Task: estimate the r2SCAN result for ZrSc$_3$Si$_8$ [Pmm2].
Answer: B$_0$ 101 GPa

Q: What does RPBE give for Cu$_7$Ge (10$\bar{1}$0) [P$\bar{6}$m2]?
A: The ΔE$_{ads}$ of undissociated O$_2$ at the RPBE level is -0.45 eV.

Task: estimate the r2SCAN+rVV10 result for CdC$_6$H$_9$N$_9$·3H$_2$O (20$\bar{1}$) [Cc].
Answer: surface energy σ 0.24 J m⁻²

Q: What does r2SCAN give for the neutral v$_{\mathrm{C}}$ defect in CdV$_2$C [P6$_3$/mmc] (in the carbon-rich limit)?
A: The ΔE$_f$ is 2.86 eV.

Q: What does r2SCAN give for Ru$_6$Bi$_4$O$_{19}$ [P1]?
A: The magnetization M is 0.00 μB/atom.

Q: What does G0W0@r2SCAN, with the vacuum from r2SCAN give for HfMgN$_2$ (001) [I4$_1$/amd]?
A: The one-shot GW electron affinity at the most stable facet is 3.23 eV and the G0W0 ionization potential of the most stable surface is 5.16 eV.

Q: What does r2SCAN give for Zr$_2$YN$_3$ [I4/mmm]?
A: The mass per unit volume is 6.77 g/cc, the energy relative to the most stable decomposition products is 46 meV/atom, the E$_{coh}$ per atom is 6.90 eV per atom and the density of states at the Fermi level is 0.25 per eV per atom.

Task: estimate the HSE06 result for Ga$_4$HgSb$_4$Te [R3m].
Answer: magnetization M 0.00 μB/atom

Q: What does r2SCAN give for ZnHgGe$_2$As$_4$ [I$\bar{4}$]?
A: The mass per unit volume is 6.17 g/cc, the energy relative to the most stable decomposition products is 32 meV/atom, the E$_{coh}$ per atom is 2.75 eV per atom and the density of states at the Fermi level is 0.00 per eV per atom.

Task: estimate the r2SCAN+rVV10 result for ZnSc$_2$S [Cmcm].
Answer: elongation of the equilibrium morphology 1.01, flatness of the Wulff construction 1.27, Wulff area fraction of the main facet family 51 %, area-averaged γ of the equilibrium crystal shape (ECS) 1.074 J m⁻², formation energy of a 5-nanometer particle -1.091 eV per atom and degree of sphericity of the equilibrium crystal habit 0.85

Q: What does HSE06 give for TlRbSiS$_3$ [C2/m]?
A: The calculated direct gap E$_g$^dir is 3.74 eV, the calculated band-gap energy (incl. SOC) is 3.29 eV, the mass per unit volume is 3.82 g/cc and the energy relative to the most stable decomposition products is -11 meV/atom.

Q: What does r2SCAN+rVV10 give for cubic AlAs?
A: The mass per unit volume is 3.73 g/cc, the energy relative to the most stable decomposition products is -606 meV/atom and the E$_{coh}$ per atom is 4.01 eV per atom.
Experiment gives it a density of 3.76 g/cm³ (zincblende, calculated from lattice parameter) and a cohesive energy of 3.879 eV per atom.

Task: estimate the HSE06 with spin-orbit coupling where it matters, averaged at 300 K, over all directions result for AgGaTe2 [I-42d].
Answer: direction-averaged hole mass from HSE06 0.36 mₑ

Task: estimate the r2SCAN+rVV10 result for Sn$_2$BeMgP$_4$ [I$\bar{4}$].
Answer: volume 22.1 Å^3/atom

Task: estimate the PBEsol result for Mn3Pd5 [Cmmm].
Answer: magnetization M 0.50 μB/atom

Task: estimate the r2SCAN+rVV10 result for BiInO2 [P63/mmc].
Answer: mass per unit volume 8.90 g/cc, energy relative to the most stable decomposition products 59 meV/atom, E$_{coh}$ per atom 4.14 eV per atom and density of states at the Fermi level 0.13 per eV per atom

Task: estimate the G0W0@r2SCAN, before the exciton result for InS [Pnnm].
Answer: calculated fundamental gap from G0W0 without electron–hole interaction 2.36 eV

Q: What does r2SCANh give for In$_7$Cu$_8$BiSe$_8$S$_8$ [C2]?
A: The volume is 23.2 Å^3/atom.

Task: estimate the r2SCAN+U result for Ca3Ni2O7 [Cmc21].
Answer: ΔH$_f$ -2.02 eV per atom

Q: What does G0W0@r2SCAN (with r2SCAN's spin-orbit coupling added) give for HfGeSe$_3$ [Pnma]?
A: The calculated difference between the direct and fundamental band gaps (G0W0+SOC) is 0.00 eV.

Q: What does HSE06 give for In$_2$Rb$_4$Te$_5$ [P$\bar{1}$]?
A: The calculated bandgap energy is 2.20 eV.

Q: What does r2SCAN give for Ta2NbPt3 [Pmma]?
A: The calculated bandgap energy is 0.00 eV.

Q: What does r2SCAN+rVV10 give for downeyite (SeO$_2$)?
A: The calculated bandgap energy is 4.03 eV.

Task: estimate the PBEsol result for Ni7PtSi8 [P-1].
Answer: B$_0$ 186 GPa

Q: What does r2SCAN+rVV10 give for Pb4Sn11TaTe16 [Cm]?
A: The magnetization M is 0.09 μB/atom.

Task: estimate the r2SCAN result for antiperovskite Ca$_3$SbN.
Answer: B$_0$ 63 GPa

Task: estimate the r2SCAN result for Au$_4$Hf$_3$ [I4/mmm].
Answer: magnetization M 0.00 μB/atom

Task: estimate the r2SCAN result for hexagonal NbB$_2$.
Answer: calculated bandgap energy 0.00 eV
In the lab, it shows a band gap of 0 eV (a metal, no gap).

Q: What does r2SCAN+rVV10 give for the (10-14) surface of otavite (CdCO3) [R-3c]?
A: The ionization potential is 6.54 eV.

Task: estimate the r2SCAN result for GaV$_2$N (10$\bar{1}$0) [P6$_3$/mmc] (remark: on (10−10), next to V).
Answer: dissociation barrier of adsorbed H$_2$ (r2SCAN) 0.40 eV, E$_a$(H$_2$(g) dissociative adsorption, r2SCAN) 0.084 eV and r2SCAN transition-state energy for H$_2$ dissociation 0.08 eV

Q: What does BEEF-vdW, on RPBE's structures give for Sc$_3$Se (031) [Pnma] (slab: large)?
A: The ΔE$_{ads}$ of O* (DFT, BEEF-vdW) is -4.05 eV.

Q: What does r2SCAN give for the (111) surface of YSn2 [Cmcm]?
A: The vacuum work function is 3.97 eV.